Calculated properties

HISS gives InNi2U [No. 225] (biaxial ε∥ = +3.6%, (001) plane) a theoretical bandgap energy of 0.00 eV. In experiments on unstrained InNi2U (MnCu2Al type, Fm-3m), the band gap is 0 eV (a metal, no gap).
r2SCAN+rVV10 gives LiF2H [No. 166] a theoretical bandgap energy of 9.12 eV.
DSH predicts that orthorhombic tridymite (SiO2) [No. 20] (biaxial ε∥ = +2.4%, (010) plane) has a theoretical bandgap energy of 10.60 eV. When unstrained SiO2 (phase not stated) is measured, the band gap is 9.0 eV (indirect).
r2SCAN gives Al3CuRu4 [No. 123] a theoretical bandgap energy of 0.00 eV.
PBEsol predicts that Al8Ni2Rh4PtIr [No. 44] (-4.5% strain applied along the [001] axis) has a theoretical bandgap energy of 0.00 eV.
LDA gives HfSc2CdO6 [No. 187] a theoretical bandgap energy of 0.00 eV.
rev-vdW-DF2 predicts that ordered Ga0.5Al0.5Se [No. 187] (biaxial ε∥ = -1%, (0001) plane) has a theoretical bandgap energy of 1.12 eV.
HSE06 predicts that RbK4AgAs2 [R-3m] has a theoretical bandgap energy of 1.23 eV.
MN12-SX gives face-centered cubic Ir (biaxial ε∥ = -1.5%, (110) plane) a theoretical bandgap energy of 0.00 eV. In the lab, unstrained Ir (Fm-3m) shows a band gap of 0 eV (a metal, no gap).
HSE06 gives TiNb2 [Cmcm] (+1% biaxial strain in the (100) plane) a theoretical bandgap energy of 0.00 eV.
r2SCAN+rVV10 gives InVO3 [No. 194] a theoretical bandgap energy of 0.65 eV.
r2SCAN0 predicts that Sn2SSe3 [Cm] (Cm order with 46% unlike pairs) has a theoretical bandgap energy of 3.28 eV.
HSE06 gives In9LaCa2 [No. 139] (I4/mmm-ordered, unlike-pair fraction 56%) a theoretical bandgap energy of 0.00 eV.
HSE06 gives RuHfBr6 [No. 162] (using the HfRuI6 cell parameters) a theoretical bandgap energy of 2.71 eV.
PBEsol+SOC gives ZrPo [No. 194] a theoretical bandgap energy of 0.00 eV.
HISS gives Ni5B2 [No. 65] (NM calculation) a theoretical bandgap energy of 0.00 eV.